DFT results

At the r²SCAN+U level, F6LiV2 (R3) shows a calculated smallest direct gap of 0.29 eV. At the r2SCAN meta-GGA level, F5HgRb3 (P4/mmm) shows a V/N of 21.8 Å^3/atom. At the r²SCAN+rVV10 level, AcSbTe (Pnma) shows a formation energy of -1.48 eV atom⁻¹. At the r²SCAN+rVV10 level, Zn2Be5Mn3S10 (P3m1) shows a formation energy of -1.08 eV atom⁻¹. At the r2SCAN meta-GGA level, Cl2NbO (C2/c) shows a V/N of 21.4 Å^3/atom. At the r2SCAN meta-GGA level, BaGeHg (P63/mmc) shows a ρ of 7.47 g/cm³, an energy above the convex hull of competing phases of -14 meV/atom, an E_coh of 2.75 eV atom⁻¹ and a density of states at the Fermi energy of 0.13 per eV per atom. According to r²SCAN+D4, AtAuO2 (C2/m) has a V/N of 18.4 Å^3/atom. At the r²SCAN+U level, Fe3Na2O5 (P1) shows a largest atom-resolved magnetic moment of 4.00 Bohr magnetons, a magnetization of 1.12 T and an E(lowest non-FM order) − E(FM) of -23 meV per magnetic atom. At the HSE06 hybrid DFT level, PdRb4Sb2Zn (C2/m) shows a calculated band gap of 1.64 eV. According to r²SCAN+rVV10, Si4BiAs5 (Cm) has a formation energy of -0.06 eV atom⁻¹. At the HSE06 hybrid DFT level, BBeFO2 (P-6m2) shows a calculated band gap of 7.18 eV. According to DFT (PBE), AuInK4Sn3 (Cc) has a V/N of 37.4 Å^3/atom. At the r2SCAN meta-GGA level, BLiMgO3 (P-6) shows a calculated smallest direct gap of 5.31 eV. According to r²SCAN+U, AlMoO4 (C2/m) has a V/N of 11.6 Å^3/atom. At the r²SCAN+rVV10 level, BaMoO6SrTa (F-43m) shows a net magnetic moment μ of 0.00 μ_B/atom. At the r²SCAN+U+rVV10 level, Br7Mn2Rb3 (I4/mmm) shows a largest atom-resolved magnetic moment of 4.50 Bohr magnetons, a magnetization of 0.00 T and an E(lowest non-FM order) − E(FM) of -31 meV per magnetic atom. At the r2SCAN meta-GGA level, Mo2Si6Ta (I4/mmm) shows a formation energy of -0.43 eV atom⁻¹. At the HSE06 hybrid DFT level, AlLi4Mg2Si (R-3m) shows a V/N of 17.0 Å^3/atom. According to r2SCAN meta-GGA, Be4Lu2O (P-6m2) has a ρ of 7.05 g/cm³, an energy above the convex hull of competing phases of 274 meV/atom, an E_coh of 4.58 eV atom⁻¹ and a density of states at the Fermi energy of 0.30 per eV per atom. Experiment gives Li2O5Si2 (Ccc2) a formation enthalpy of -2560 kJ/mol (powder, 298.15 K, hydrofluoric acid solution calorimetry). At the DFT (PBEsol) level, Li2O5Si2 (Ccc2) shows a formation energy of -2.68 eV atom⁻¹. According to r²SCAN+rVV10, Pt3Sb4Th3 (I-43d) has a bulk modulus K of 126 GPa. According to r2SCAN meta-GGA, CoGeIr2 (I4/mcm) has a net magnetic moment μ of 0.00 μ_B/atom. According to r²SCAN+rVV10, O3SbTl (P-31c) has a net magnetic moment μ of 0.00 μ_B/atom. According to the Bethe-Salpeter equation (on r²SCAN's bands, from G0W0's gap), Ba2SrCl6 (Immm) (gap: G0W0) has a calculated energy of the lowest optically active exciton (with Eg from G0W0) of 7.52 eV.